Formula, Space group, System, measured, Functional, Remark, Result
monoclinic BaGa2As2, "P21/c, monoclinic", -, "a = 7.495 Å (single crystal, single-crystal X-ray diffraction, on the paper's own axes); BaGa2As2 (phase not stated): density = 5.53 g/cm³ (200 K, calculated from X-ray cell)", GGA-PBEsol, -, lattice constant a 7.449 Å; lattice constant b 9.872 Å; lattice constant c 7.638 Å; density 5.594 g/cm³; mean distance to the nearest neighbour 2.663 Å; β of the conventional cell 115.6 °
orthorhombic WCr2Si6, "C222, orthorhombic", "(001) surface, 6.4 Å film", -, GGA-PBEsol, doubtful, surface energy 2.16 J/m2
Sn2Sb2SeTe4, Cm, "(010) surface, 6.1 Å film", -, GGA-PBE, -, electron affinity 3.74 eV
tetragonal ordered Sn0.1Si0.4Ge0.5, "I-4, tetragonal", -, -, GFN1-xTB (tight binding), -, shear modulus (Hill average) 36.41 GPa; Young's modulus (Hill average) 94.26 GPa; elastic constant C11 118.4 GPa; elastic constant C12 51.61 GPa; elastic constant C13 58.74 GPa; elastic constant C33 112.7 GPa